| Compound | Symmetry | Case | Method | Mean atomic volume [Å³/atom] | measured |
|---|---|---|---|---|---|
| Au2Ga2Te3Se | C2 | -3.6% (001) biaxial strain | r2SCAN+D3(BJ) | 27 | - |
| HfTi2PtS8 | C2/m | - | SevenNet-0 (machine-learned potential) | 21 | - |
| Sr2ScIn3O8 | Cm | - | GGA-PBEsol | 13 | - |
| Cu2O | Pn-3m | +3% biaxial strain in the (111) plane | SCAN+rVV10 | 13 | unstrained Cu2O (Pn-3m): volume = 12.96 Å³/atom (diffraction) |
| Cd4MgSe5 | R-3m | - | GGA-PBEsol | 22 | - |
| In2Ga2AsP3 | R3m | - | GGA-PBEsol | 24 | - |
| In4Al2AsBi5 | P3m1 | - | PET-MAD-S 1.6 (machine-learned potential) | 35 | - |
| CsRbLi2S2 | P4mm | - | r²SCAN | 25 | - |
| MgCN2 | R-3m | uniaxial strain ∥ [0001]: +1% | GGA-PBEsol | 11 | - |
| W3Mo3Ru2 | P-4m2 | - | r²SCAN | 15 | - |
| AgAu | Pmma | - | PET-OMAD-S (machine-learned potential) | 17 | - |
| Sc2Y3AlN6 | Cmmm | - | HSE | 13 | - |
| Mn2Rh2BiSb | P-4m2 | - | GGA-PBEsol | 19 | - |
| anti-K2NiF4-type Ca4Bi2O | - | - | LDA | 25 | - |
| InSb | Cmcm | - | HSE | 28 | InSb (F-43m): volume = 34.12 Å³/atom (diffraction) |
| CaNbO3 | Imma | - | GGA-PBEsol | 12 | - |